Calculated properties

Crystal, Space group, System, Method, Remark, Result, expt.
Sn2GeSi, R3m, -, RPBE, -, volume 30.2 Å³ per atom, -
C2NbTa (11-20), "P-6m2, #187", 7.6 Å film, MACE-MPA-0 (machine-learned potential), -, surface energy 2.22 J/m², -
VCoSi, Pnma, "(100) surface, 6.0 Å film", DFT (PBE), -, mean distance to the nearest neighbour 2.315 Å; distance between the film's outermost nuclei 5.717 Å; shortest distance between two atoms 2.238 Å, -
La3LuO14Zr4, "R-3m, #166", -, DFT (PBEsol), -, mean electron mass 0.72 electron masses, -
SbSI, Pnma, -, HSE06@PBE, -, theoretical widest gap near the Fermi level 2.283 eV; theoretical gap between filled and empty levels 2.283 eV, band gap = 1.88 eV
PbSb2O6-type CaO6Sb2, "P-31m, #162", -, MACE-MPA-0 (machine-learned potential), -, energy of formation -2.09 eV per atom, -
As3Mg6Sb, "Cm, #8", "neutral vacant Mg site (site 1 of 6), 30-atom cell, from the pure elements", DFT (PBE), -, defect formation energy 1.96 eV, -
Ba, Im-3m, "La substituting for Ba, 1 in 32", DFT (PBEsol), -, density of states within about 0.4 eV of the Fermi level 1.413 states/eV per atom, -
In2GaP3, Imm2, "(100) surface, 6.0 Å film", PET-OMAD-S (machine-learned potential), -, surface energy 0.76 J/m², -
Ga3In3S2SeTe3, -, isolated sheet, PET-OMAD-S (machine-learned potential), doubtful: the cell and its end members may not have kept one structure, energy of mixing from InGaSeTe and InGaSTe as such sheets -2.029 meV/atom, -
Ge3Sn, "P63mc, #186", "neutral Sn self-interstitial, 32-atom cell, Sn-rich", PBE+D3(BJ), doubtful: it includes the strain energy of another functional's geometry, defect formation energy 1.97 eV, -
AlO3Y, "P3m1, #156", -, DFT (PBEsol), -, volume 11.9 Å³ per atom, AlO3Y (P63/mmc): volume = 12.34 Å³/atom (diffraction)